Calculated properties

BiPb2TaO6 in Pmm2, orthorhombic / GGA-PBEsol / atomic volume: 17 Å³/atom
TaGe in P63/mmc / PW91 / atomic volume: 22 Å³/atom
Sn2PbSi5 in Cmm2, orthorhombic, +1% biaxial strain in the (001) plane / PET-OMat-S (machine-learned potential) / atomic volume: 26 Å³/atom
InAs (indium(III) arsenide) / GFN1-xTB (tight binding) / atomic volume: 28 Å³/atom [lab value: volume 27.79 Å³/atom (diffraction)]